| formula | space group | functional | remark | result | lab value |
|---|---|---|---|---|---|
| Ag2CoCl6 (silver cobalt chloride) | P-1, triclinic | r2SCAN+U | the magnetic order is undecided | largest atom-resolved magnetic moment 2.68 μB; saturation magnetic polarisation Js 0.27 T; E(lowest non-FM order) − E(FM) 1 meV per magnetic atom | - |
| CaFeAs2 (calcium iron arsenide) | P2_1/m, monoclinic | r²SCAN | - | largest atom-resolved magnetic moment 2.86 μB; saturation magnetic polarisation Js 0.00 T; E(lowest non-FM order) − E(FM) -238 meV per magnetic atom | - |
| YCu6O8 (yttrium copper oxide) | Fm-3m, cubic | r²SCAN | - | largest atom-resolved magnetic moment 0.54 μB; saturation magnetic polarisation Js 0.06 T; Fermi-level spin polarization magnitude 1 %; E(lowest non-FM order) − E(FM) -48 meV per magnetic atom | - |
| Na4TiFe2As4 (sodium titanium iron arsenide) | I-42m, tetragonal | r2SCAN+rVV10 | - | largest atom-resolved magnetic moment 3.08 μB; saturation magnetic polarisation Js 0.00 T; E(lowest non-FM order) − E(FM) -132 meV per magnetic atom | - |
| Li4Mn2AgSb3 (lithium manganese silver antimonide) | Imm2, orthorhombic | r²SCAN | - | largest atom-resolved magnetic moment 4.21 μB; saturation magnetic polarisation Js 0.00 T; E(lowest non-FM order) − E(FM) -294 meV per magnetic atom | - |
| MnFe2As (manganese iron arsenide) | Cmcm, orthorhombic | r²SCAN | - | largest atom-resolved magnetic moment 3.85 μB; saturation magnetic polarisation Js 0.00 T; Fermi-level spin polarization magnitude 0.0 %; E(lowest non-FM order) − E(FM) -52.6 meV per magnetic atom | - |
| TiPdSn intermetallic | P6_3/mmc, hexagonal | r²SCAN | - | largest atom-resolved magnetic moment 0.97 μB; saturation magnetic polarisation Js 0.00 T; Fermi-level spin polarization magnitude 0.0 %; E(lowest non-FM order) − E(FM) -18 meV per magnetic atom | - |
| AgV3O7 (silver vanadium oxide) | C2, monoclinic | GGA-PBE | - | largest atom-resolved magnetic moment 1.19 μB; saturation magnetic polarisation Js 0.16 T; Fermi-level spin polarization magnitude 100 %; E(lowest non-FM order) − E(FM) 22 meV per magnetic atom | - |
| LiCrSe2 | P63mc | r²SCAN | - | largest atom-resolved magnetic moment 2.95 μB; saturation magnetic polarisation Js 0.47 T; E(lowest non-FM order) − E(FM) 1 meV per magnetic atom | - |
| TcI2Cl2 | P2/c | r2SCAN+rVV10 | - | largest atom-resolved magnetic moment 1.89 μB; saturation magnetic polarisation Js 0.00 T; E(lowest non-FM order) − E(FM) -45 meV per magnetic atom | - |
| Ba2ScRuO6 | P4/mmm | r²SCAN | - | largest atom-resolved magnetic moment 1.37 μB; saturation magnetic polarisation Js 0.00 T; Fermi-level spin polarization magnitude 0.0 %; E(lowest non-FM order) − E(FM) -69 meV per magnetic atom | Ba2ScRuO6 (Fm-3m): ordered moment 2.04 μB (for Ru, 3 K, neutron powder diffraction) |
| CaCuSi (calcium copper silicide) | P6_3/mmc, hexagonal | r²SCAN | - | largest atom-resolved magnetic moment 0.04 μB; saturation magnetic polarisation Js 0.04 T; Fermi-level spin polarization magnitude 46 %; E(lowest non-FM order) − E(FM) 3 meV per magnetic atom | - |
| CoB2O4 (cobalt metaborate) | I-42d, tetragonal | r2SCAN+U | - | largest atom-resolved magnetic moment 2.49 μB; saturation magnetic polarisation Js 0.00 T; E(lowest non-FM order) − E(FM) -1 meV per magnetic atom | - |
| EuCl2·2H2O | C2/m | r2SCAN+D3 | the magnetic order is undecided | largest atom-resolved magnetic moment 6.77 μB; saturation magnetic polarisation Js 0.56 T; E(lowest non-FM order) − E(FM) 0.0 meV per magnetic atom | - |
| zinc-blende MnSe | F-43m | r²SCAN | - | largest atom-resolved magnetic moment 4.25 μB; saturation magnetic polarisation Js 0.00 T; E(lowest non-FM order) − E(FM) -137.1 meV per magnetic atom | - |
| Na2CuO2 (sodium copper oxide) | Immm, orthorhombic | r²SCAN | - | largest atom-resolved magnetic moment 0.60 μB; saturation magnetic polarisation Js 0.00 T; E(lowest non-FM order) − E(FM) -13 meV per magnetic atom | - |
| LiV2O4 (lithium vanadium oxide) | P2/m, monoclinic | r²SCAN | - | largest atom-resolved magnetic moment 1.27 μB; saturation magnetic polarisation Js 0.55 T; Fermi-level spin polarization magnitude 100 %; E(lowest non-FM order) − E(FM) 48 meV per magnetic atom | - |
| Mn2SnSe4 (manganese tin selenide) | Cmmm, orthorhombic | r²SCAN | - | largest atom-resolved magnetic moment 4.38 μB; saturation magnetic polarisation Js 0.00 T; E(lowest non-FM order) − E(FM) -68 meV per magnetic atom | - |
| CoWCl5 (cobalt tungsten chloride) | C2/m, monoclinic | r2SCAN+U | - | largest atom-resolved magnetic moment 2.65 μB; saturation magnetic polarisation Js 0.00 T; E(lowest non-FM order) − E(FM) -15 meV per magnetic atom | - |
| PaBeGe | P63/mmc | r²SCAN | the magnetic order is undecided | largest atom-resolved magnetic moment 0.55 μB; saturation magnetic polarisation Js 0.16 T; Fermi-level spin polarization magnitude 9 %; E(lowest non-FM order) − E(FM) 3 meV per magnetic atom | - |
| EuGa2 intermetallic | P6/mmm, hexagonal | r²SCAN | - | largest atom-resolved magnetic moment 6.82 μB; saturation magnetic polarisation Js 0.00 T; Fermi-level spin polarization magnitude 0.0 %; E(lowest non-FM order) − E(FM) -5 meV per magnetic atom | - |
| Ti5VCo2 | P4/mmm | r²SCAN | - | largest atom-resolved magnetic moment 1.85 μB; saturation magnetic polarisation Js 0.50 T; Fermi-level spin polarization magnitude 49 % | - |
| FeSeI | I2_12_12_1, orthorhombic | r²SCAN | - | largest atom-resolved magnetic moment 3.41 μB; saturation magnetic polarisation Js 0.00 T; E(lowest non-FM order) − E(FM) -479 meV per magnetic atom | - |
| Co2O(SeO4)Cl | P21/m | r2SCAN+U | - | largest atom-resolved magnetic moment 2.57 μB; saturation magnetic polarisation Js 0.00 T; E(lowest non-FM order) − E(FM) -19 meV per magnetic atom | - |